Computed values

PBEsol gives Zr4Ti4Ag3Au (space group I4mm, No. 107) a cell volume per atom of 18.5 Å³/atom.
r²SCAN predicts that Mg3CuO4 (space group Cmmm, No. 65) has a cell volume per atom of 9.4 Å³/atom.
LAK predicts that CdSn4Se5 (space group I4/m, No. 87) has a cell volume per atom of 29.6 Å³/atom.
Stillinger-Weber (force field) predicts that HgZnSeTe (space group Pmn21, No. 31) has a cell volume per atom of 27.8 Å³/atom.
PBEsol gives VWZn (space group P3m1, No. 156) (-1% (11-20) biaxial strain) a cell volume per atom of 14.0 Å³/atom.
r²SCAN predicts that B4NP2As (space group P3m1, No. 156) (under an applied pressure of 7.5 GPa) has a cell volume per atom of 10.4 Å³/atom.
r²SCAN predicts that Sr4PBr5 (space group C2/m, No. 12) has a cell volume per atom of 35.9 Å³/atom.
In the lab, NiMn (Pm-3m) shows a volume of 13.23 Å³/atom (diffraction). PBEsol predicts that B2 NiMn (space group Pm-3m) has a cell volume per atom of 11.8 Å³/atom.
MACE-MPA-0 (machine-learned potential) predicts that Cd3ZnS2Se2 (space group P3m1, No. 156) has a cell volume per atom of 26.6 Å³/atom.
r²SCAN gives LuSe2 (space group Pmmn, No. 59) (under uniaxial strain of +3% in the [100] direction) a cell volume per atom of 22.5 Å³/atom.
PBEsol gives In3Ga4Sb3As4 (space group R3m, No. 160) a cell volume per atom of 27.6 Å³/atom.
HSE06+D3(BJ) gives C2H7ClN4O5 (space group P21/c, No. 14) a cell volume per atom of 9.5 Å³/atom.